Within SCAN, Co3Pd2 (space group I4/mmm) (spins ferromagnetic) is found to have a N(E) within ~0.4 eV of E<sub>F</sub> of 0.704 states/eV per atom, a spin polarization ratio near the Fermi energy of -61.56 % and a maximum spin magnetic moment on a single atom of 2.127 Bohr magnetons. Au<sub>7</sub>Zn (space group P2/m) (ε_[010] = +1.5%, uniaxial) was studied in GGA-PBEsol, where its mean atomic volume equals 17 Å³/atom. Within r2SCAN+D4, wurtzite InP (uniaxially strained by +2% along [0001], zero transverse strain) (remark: without LO-TO splitting) is found to have a highest phonon wavenumber at q = 0 (without LO–TO splitting) of 324 1/cm. Experimentally, unstrained InP (zinc blende, F-43m) has a highest zone-centre phonon of 302 cm⁻¹ (confocal micro-Raman). A 2D sheet of P (in-plane strain: +1.6%, biaxial) was studied in GGA-PBE, where its E<sub>vac</sub> − E<sub>CBM</sub> equals 4.0 eV. Within PBE+U, Gd<sub>2</sub>Cr<sub>3</sub>Mn<sub>9</sub>As<sub>7</sub> (space group P-6) is found to have a total magnetic moment per atom of 0.5 μ_B/atom. Within GGA-PBEsol, RbHSO4 (space group P21/c) is found to have a lowest q = 0 optical phonon frequency ν<sub>opt</sub> (minus sign if imaginary) of 31.08 1/cm. Within r²SCAN, CsScMo<sub>2</sub>O<sub>8</sub> (space group P-3m1) (ε_[1-100] = -1%, uniaxial) is found to have an E<sub>strained</sub> − E<sub>unstrained</sub> of 0.410 meV atom⁻¹ and an applied uniaxial stress (σ > 0 for tension) of -0.644 GPa. Within HSE03, HfZrTiSiO8 (space group I-4m2) is found to have a theoretical smallest valence-to-conduction band gap at the same k-point of 5.090 eV. Mg<sub>2</sub>SbBr (space group R3m) was studied in r2SCAN+rVV10, where its mean atomic volume equals 32 Å³/atom. PtNiAl3 (space group P3m1) (+0.8% uniaxial strain along [1-100]) was studied in MACE-MPA-0 (machine-learned potential), where its E<sub>strained</sub> − E<sub>unstrained</sub> equals 0.516 meV atom⁻¹ and its applied uniaxial stress (σ > 0 for tension) equals 1.364 GPa. Within WC, SnSeTe (space group P-3m1) (in the WSeTe lattice) is found to have a N(E) within ~0.2 eV of E<sub>F</sub> of 0.563 states/eV per atom. Within DFT-LDA, B1 ZrN is found to have a mean atomic volume of 12 Å³/atom. Measurements on it find a volume of 11.99 Å³/atom (diffraction). Se (space group P3<sub>1</sub>21) (+3.6% [0001]/[11-20] shear strain) was studied in MACE-MPA-0+D3(BJ) (machine-learned potential) (remark: doubtful: it relaxed to a cell whose proportions differ from the given one's by over 8%; without LO-TO splitting), where its highest phonon wavenumber at q = 0 (without LO–TO splitting) equals 206 1/cm. In experiments on unstrained Se (trigonal selenium, P3121), the highest zone-centre phonon is 237 cm⁻¹ (single crystal, A1, Raman). TaWCo6 (space group P-6m2) was studied in MACE-MPA-0 (machine-learned potential), where its lowest q = 0 optical phonon frequency ν<sub>opt</sub> (minus sign if imaginary) equals 94.16 1/cm. ZrVSi<sub>2</sub> (space group P2<sub>1</sub>/m) was studied in PET-MAD-S 1.6 (machine-learned potential), where its bulk modulus K equals 151 GPa. Ba2MnReSb4 (space group I-4m2) was studied in GGA-PBE, where its N(E) within ~0.2 eV of E<sub>F</sub> equals 0.564 states/eV per atom, its spin polarization ratio near the Fermi energy equals -2.66 % and its maximum spin magnetic moment on a single atom equals 3.273 Bohr magnetons.